Computed values

compound, space group, system, theory, remark, result, experimental value
Cu4AgPt3, P2/m, -, EAM (force field), -, lowest Γ-point phonon frequency excluding acoustic modes (imaginary reported as negative) 59.57 cm-1, -
Ni2RhRu7, P3m1, -, PET-OMat-S (machine-learned potential), -, compression modulus 266 GPa, -
SbAsSe4, P-1, -, PET-OMAD-S+D3(BJ) (machine-learned potential), without LO-TO splitting, highest-frequency Γ mode without LO–TO splitting 259 cm-1, -
C9H4Cl3IO, P-1, pressure: 1.5 GPa, r2SCAN+D3(BJ), -, calculated lowest direct bandgap 3.541 eV, -
Cu2MgSiSSe3, Cm, +0.8% equibiaxial strain in (001), MS2, -, electron band mass 0.18 mₑ, -
Ru5CuGa4, P4/mmm, -, GAM, doubtful: it includes the strain energy of another functional's geometry, E_f -0.38 eV per atom, -
CaYSeS, P4mm, -, SevenNet-0 (machine-learned potential), -, C44 21.53 GPa; Poisson's ratio (Hill) 0.296; aggregate compressional wave velocity VP 5.040 km/s; vt (polycrystal) 2.712 km/s; Debye temperature from elastic constants 314.5 K, -
rock-salt RbF, Fm-3m, -2% uniaxial strain along [110], DFT (PBEsol), without LO-TO splitting, highest-frequency Γ mode without LO–TO splitting 155 cm-1, unstrained RbF (Fm-3m): highest zone-centre phonon 156 cm⁻¹ (far-infrared reflection)
Mn7Pd9, I4/mmm, -, DFT (PBEsol), not the ground state, net magnetization 1.93 μB per atom, -
In2Sc6CN, P4/mmm, -, MS1, -, N(E) within ~0.2 eV of EF 0.372 states/eV per atom, -
AuPdSb4, P4/mmm, -, DFT (PBEsol), -, D_calc 8.906 g/cc; mean nearest-neighbour distance 2.859 Å; unit cell dimension a 4.702 Å; c lattice constant 6.666 Å; mean distance between the antimony site and the 10 closest atoms 3.149 Å, -
Pd3ZnO6, Cmmm, -1% uniaxial strain along [010], DFT (PBEsol), -, mean atomic volume 10.8 Å3/atom, -
Nb2FeS6, Cm, "ε_[010] = +1.6%, uniaxial", r2SCAN+D3(BJ), -, elastic strain energy 2.113 meV per atom; uniaxial stress (tension positive) 2.303 GPa, -
Sn2Cd2MgTe5, R-3m, -, mBEEF, -, N(E) within ~0.2 eV of EF 0.119 states/eV per atom, -
Zn2Cd3Se4Te, R3m, -, optB88-vdW, doubtful: it includes the strain energy of another functional's geometry, E_f -0.55 eV per atom, -
Zr2VS4Te2, Cm, +1.5% shear strain between [010] and [001], rev-vdW-DF2, -, calculated band gap Eg 0.00 eV, -
boron bromide, P63/m, pressure: 8 GPa, HSE06+D3, -, C33 66.03 GPa; C44 13.13 GPa; Poisson's ratio (Hill) 0.294, -
Sn2O, P42/mnm, -, hybrid DFT (HSE06), -, N(E) within ~0.2 eV of EF 0.346 states/eV per atom, -
SnAl4SiTe2, I-4, -, DFT (PBEsol), -, calculated lowest direct bandgap 0.906 eV, -
ZrSrN2, I-42d, pressure: 4.5 GPa, r2SCAN-L, -, calculated band gap Eg 2.44 eV, -
Y3Pt2Ag3, P-62m, -, hybrid DFT (HSE06), -, calculated band gap Eg 0.00 eV, -
InGaMgSe4, R3m, -, DFT (r2SCAN), -, E_f -0.83 eV per atom, -
CuIrFe4Ge2, P-4m2, -, MACE-MPA-0 (machine-learned potential), -, mean atomic volume 12.7 Å3/atom, -
skippenite (Bi2Se2Te), R-3m, +4.5% equibiaxial strain in (11-20), r2SCAN+D3(BJ), -, mh* (harmonic average over directions) 0.441 mₑ; elastic strain energy 20.52 meV per atom; average in-plane stress (tensile positive) 2.121 GPa, -
Cd6Mg2Sr, Immm, -, MACE-MPA-0 (machine-learned potential), -, mean atomic volume 25.2 Å3/atom, -
cubic lanthanum titanium trioxide, -, pressure: 16 GPa, DFT (r2SCAN), -, N(E) within ~0.2 eV of EF 0.370 states/eV per atom, -
Ca10N4SeS3, P1, -, HSE12s+SOC, -, electron band mass 0.35 mₑ, -
TaPt7, C2/m, -, SCAN, -, N(E) within ~0.2 eV of EF 0.653 states/eV per atom, -
MnGeI4, C2/m, -, DFT-LDA, -, net magnetization 0.83 μB per atom, -
MgGa, C2/m, +0.8% uniaxial strain along [001], DFT (r2SCAN), "doubtful: the cells may differ in a second way, such as a distortion that only some of them made, so their differences needn't come from the stated change", mean lateral strain ε_lat -0.495 %, -
Sn3Sr8GeP8, P1, -, PET-OMat-S (machine-learned potential), without LO-TO splitting, highest-frequency Γ mode without LO–TO splitting 304 cm-1, -
CH3Br, P21/c, -, r2SCAN+D3(BJ), -, mean atomic volume 13.3 Å3/atom, -